DFT results

dimolybdenum nitride (I4₁/amd, no. 141), +2.4% strain applied along the [110] axis
functional: r2SCAN
atomic volume: 12.1 A^3/atom
experimental value: unstrained Mo2N (I41/amd): volume = 11.76 Å³/atom (diffraction)

MnNaCs₂H₆ (P-3m1, no. 164), biaxially strained by -3% in the (0001) plane
functional: PBEsol
net magnetic moment μ: 0.20 Bohr magnetons per atom

Sn₇Gd₃ (Cmmm, no. 65)
functional: PBEsol
net magnetic moment μ: 2.08 Bohr magnetons per atom

AgCuPt₂Mn₄ (C222, no. 21), biaxially strained by +2% in the (001) plane
functional: PET-OMat-S (machine-learned potential)
atomic volume: 15.3 A^3/atom

chlorine monofluoride (P2₁/c, no. 14)
functional: optB88-vdW
calculated E_g^dir: 2.025 eV

WTa₂Hf₃N₆ (P3m1, no. 156)
functional: MACE-MPA-0 (machine-learned potential)
E_f: -1.27 eV per atom

C₁₆H₁₂N₂O₈PtS₄ (P-1, no. 2), at a pressure of 8 GPa
functional: r²SCAN+D3(BJ)
maximum first-shell Pt–neighbour separation r_max: 2.293 Å
dilatation ΔV/V: -20.17 %

VCo2Pb (I4/mmm), on the lattice of VCo2Ge
functional: PBEsol
average nearest-neighbor distance ⟨d_NN⟩: 2.465 Å
mean distance between the lead site and the 8 closest atoms: 2.465 Å

CuFe₃ (Cmcm, no. 63)
functional: r²SCAN+rVV10
D(E) averaged from about 0.4 eV below to about 0.4 eV above E_F: 0.685 states/eV per atom
spin polarization near the Fermi level: -58.30 %
maximum spin magnetic moment on a single atom: 2.948 μ_B
orbital moment m_orb of the most strongly magnetic element: 0.037 μ_B
configurational energy (P63/mmc ordering taken as zero): -45.27 meV atom⁻¹

InPd₂Pt₃ (Fddd, no. 70)
functional: r2SCAN
maximum first-shell Pt–neighbour separation r_max: 2.845 Å

Al₅GaP₆ (P31m, no. 157), uniaxial strain ∥ [11-20]: +1%, transverse dimensions constant
functional: PBEsol
calculated band gap: 1.58 eV

ZnCu₂GeTe₄ (I-4, no. 82)
functional: PET-OMAD-S (machine-learned potential)
E_f: -0.13 eV per atom

HgAg₂Br₂I₂ (P1, no. 1)
functional: GFN1-xTB (tight binding)
minimum optical phonon frequency ω_min at the Γ point (imaginary modes negative): 37.63 cm⁻¹

Al₄In₃As₆Sb (Imm2, no. 44), keeping the Ga₃Al₄As₆Sb lattice
functional: PBEsol
remark: doubtful
reciprocal of the direction-averaged inverse hole effective mass: 0.206 mₑ

Ba2CoB2O6 (R-3m), +3.6% biaxial strain in the (0001) plane
functional: LDA
net magnetic moment μ: 0.27 Bohr magnetons per atom

BiSnAu₂ (P-6m2, no. 187), P-6m2 configuration, 50% heteroatomic pairs
functional: BEEF-vdW
E_f: -0.07 eV per atom